Computed values

wolframite nickel tungsten oxide by GW (G₀W₀@r²SCAN) (remark: not the ground state) → theoretical widest gap in the density of states around EF 3.307 eV, theoretical ε(lowest unoccupied) − ε(highest occupied) 3.307 eV; vs experimental value: band gap = 2.97 eV (wolframite)
Mo3WS6Se2 [Imm2] by HSE06+D3(BJ) → theoretical widest gap in the density of states around EF 1.108 eV, theoretical ε(lowest unoccupied) − ε(highest occupied) 1.108 eV
akimotoite (magnesium metasilicate), Mo on the Mg site, 1 of 8 replaced by EV93 → theoretical widest gap in the density of states around EF 3.537 eV, theoretical ε(lowest unoccupied) − ε(highest occupied) 0.000 eV; vs experimental value: undoped MgSiO3 (enstatite, Pbca): band gap = 8.8 eV (300 K, normal-incidence specular reflectance)
O1-nickel(IV) oxide by GW (G₀W₀@HSE06) → theoretical widest gap in the density of states around EF 2.940 eV, theoretical ε(lowest unoccupied) − ε(highest occupied) 2.940 eV
SbSeCl, Br substituting for Cl in a sheet, 1 in 12 by PBEsol → theoretical widest gap in the density of states around EF 1.263 eV, theoretical ε(lowest unoccupied) − ε(highest occupied) 1.263 eV
calcium difluoride [Fm-3m], O on the F site, O doping level: 12.5% by r2SCAN (remark: doubtful: the cell's symmetry or starting geometry may have kept it from a lower structure) → theoretical widest gap in the density of states around EF 6.134 eV, theoretical ε(lowest unoccupied) − ε(highest occupied) 0.000 eV; vs experimental value: undoped CaF2 (Fm-3m): band gap = 12.0 eV (approximate value)
BaKSb [P31m] by r²SCAN+SOC → theoretical widest gap in the density of states around EF 0.975 eV, theoretical ε(lowest unoccupied) − ε(highest occupied) 0.975 eV
α-strontium metasilicate [C2/c], S on the O site (site 4 of 5), 1 of 18 replaced by DD-RSH-CAM → theoretical widest gap in the density of states around EF 7.654 eV, theoretical ε(lowest unoccupied) − ε(highest occupied) 7.654 eV
Cd2Zn6S5Se3 [P3m1], neutral Se-on-S antisite (site 2 of 5), 48-atom cell by r2SCAN → theoretical widest gap in the density of states around EF 1.377 eV, theoretical ε(lowest unoccupied) − ε(highest occupied) 1.377 eV
Al5As3Se3 [Pm] by mBJ → theoretical widest gap in the density of states around EF 1.950 eV, theoretical ε(lowest unoccupied) − ε(highest occupied) 1.950 eV
orthorhombic magnesium germanium nitride, Be on the Ge site, 1 of 8 replaced by HSE06 → theoretical widest gap in the density of states around EF 2.747 eV, theoretical ε(lowest unoccupied) − ε(highest occupied) 0.947 eV, total spin moment ms of the cell 2 μ_B, maximum site-projected spin moment 0.363 μ_B; vs experimental value: MgGeN2 (Pna21): band gap = 4.28 eV (film, optical transmittance)
Re2S3Te [P-1], I on the S site (site 2 of 3), 1 of 18 replaced by DD-RSH-CAM (remark: doubtful) → theoretical widest gap in the density of states around EF 0.761 eV
Mg4SnSiO8 [C2/m], neutral O vacancy (next to 3 Mg and 1 Si), 28-atom cell by r2SCAN → theoretical widest gap in the density of states around EF 1.823 eV, theoretical ε(lowest unoccupied) − ε(highest occupied) 1.404 eV
CuLa3GeS7 [P6_3], Cl on the S site (site 2 of 3), 1 of 14 replaced by HSE06 → theoretical widest gap in the density of states around EF 2.287 eV, theoretical ε(lowest unoccupied) − ε(highest occupied) 0.000 eV; vs experimental value: undoped CuLa3GeS7 (hexagonal, P63): band gap = 2.57 eV (approximate)
NpNa4O5 [I4/m], P on the O site (6-fold site), 1 of 20 replaced by PBE0 → theoretical widest gap in the density of states around EF 1.950 eV, theoretical ε(lowest unoccupied) − ε(highest occupied) 0.672 eV, total spin moment ms of the cell 3 μ_B, maximum site-projected spin moment 0.991 μ_B
B-Ta2O5 [C2/c] by HSE06 → theoretical widest gap in the density of states around EF 4.729 eV, theoretical ε(lowest unoccupied) − ε(highest occupied) 4.729 eV; vs experimental value: Ta2O5 (phase not stated): band gap = 3.85 eV (crystalline)